First-principles data

compound	space group	system	theory	remark	result	experiment
SiO2	I41/amd	-	PBE0@PBE	-	calculated direct band gap 9.699 eV	SiO2 (P42/mnm): optical gap = 8.75 eV (single crystal, 290 K, optical absorption threshold)
ordered SnS0.5Se0.5	R-3m	-	PBEsol	-	mass per unit volume 5.790 g cm⁻³; mean nearest-neighbour distance 2.904 Å; unit-cell edge length a 4.137 Å; lattice parameter c 20.23 Å; ⟨d_NN⟩ (Sn site, 6-fold coordination) 2.924 Å	-
vacancy-ordered double perovskite Br6Rb2Sn	-	fixed Cs2SnBr6 cell	PBEsol	-	mean nearest-neighbour distance 2.890 Å; ⟨d_NN⟩ (Rb site, 12-fold coordination) 3.822 Å	-
ordered In0.5Ga0.25Al0.25N	Cm	-	PBE	-	minimum distance from Al to its nearest neighbors 1.887 Å; maximum first-shell Al–neighbour separation r_max 1.986 Å	-
PbSe5Sn4	I4/mmm	+2.4% strain applied along the [100] axis	PBE	-	volume 28 Å3/atom	-
InGa2P3	P3m1	-1% uniaxial strain along [0001]	GFN1-xTB (tight binding)	-	volume 23 Å3/atom	-
ordered Ta0.5Nb0.5ZrSi2	Pmmm	at a pressure of 2.5 GPa	PBE	-	density of states N(E) averaged over approximately E_F ± 0.2 eV 0.461 states/eV per atom	-
Ag5AuSn2	Pmm2	-	PBE	-	frequency of the lowest Γ-point optical mode (negative values denote imaginary frequencies) 47.91 cm-1	-
rutile (O2Ti)	-	+1.5% (001) biaxial strain, out-of-plane dimension fixed	GFN1-xTB (tight binding)	-	strain energy E_s 3.637 meV/atom; average in-plane stress (σ_xx + σ_yy)/2 (tensile > 0) 4.006 GPa	-
NbReS2Se2	P-6m2	-3% (0001) biaxial strain	PBE+D3(BJ)	-	volume 18 Å3/atom	-
Ta2RuIrO8	Cmmm	-	LAK	-	density of states N(E) averaged over approximately E_F ± 0.4 eV 0.181 states/eV per atom; spin polarization near E_F -42.78 %; highest spin moment of any atom 0.831 μB	-
S8TaW3	Pmm2	at a pressure of 8 GPa	PBEsol	-	density of states N(E) averaged over approximately E_F ± 0.4 eV 0.213 states/eV per atom	-
rorisite (CaClF)	P4/nmm	at a pressure of 5 GPa	PBEsol	-	frequency of the lowest Γ-point optical mode (negative values denote imaginary frequencies) 158.8 cm-1; mean clamped-ion dielectric constant 3.249; static refractive index n(0) averaged over directions 1.802; birefringence Δn (n_e − n_o) -0.032	CaClF (rorisite, P4/nmm) at ambient pressure: refractive index = 1.668 (at 589 nm, in the basal plane)
C3Ge2Si4Sn	P3m1	at a pressure of 5 GPa	GFN1-xTB (tight binding)	-	volume 15 Å3/atom	-
Bi2SbSe3	P-3m1	-	LDA	-	mass per unit volume 8.318 g cm⁻³; mean nearest-neighbour distance 2.977 Å; unit-cell edge length a 4.493 Å; lattice parameter c 8.868 Å; ⟨d_NN⟩ (Se site, 6-fold coordination) 2.986 Å	-
sphalerite (SZn)	-	-2% (111) biaxial strain	Stillinger-Weber (force field)	-	volume 19 Å3/atom	unstrained SZn (F-43m): volume = 19.09 Å³/atom (diffraction)
Cl2Pb	-	freestanding sheet	GLLB-SC	-	calculated direct band gap 5.967 eV	-
ordered Cd0.5Zn0.5O	P3m1	-	MACE-MPA-0 (machine-learned potential)	-	volume 15 Å3/atom	-
CoNi6Pt	P4/mmm	-	LDA	doubtful: it includes the strain energy of another functional's geometry	heat of formation 0.0 eV per atom	-
NaPF4	R-3m	-	HSE06@PBE	-	calculated bandgap energy 4.6 eV	-
CrB-type SiYb	-	-	PBEsol	-	average electron speed at the Fermi level 0.737 10⁵ m/s	-
CuI	P4/nmm	-1% strain applied along the [110] axis	PBE+D3(BJ)	-	average strain perpendicular to the loading direction 0.508 %	-
Sn2Si3Ge5	I-4m2	-	PBEsol	-	bulk elastic modulus 68 GPa	-
L10 IrV	P4/mmm	+0.75% (001) biaxial strain	PBEsol	-	out-of-plane strain ε_⊥ for the (001) orientation -0.766 %	-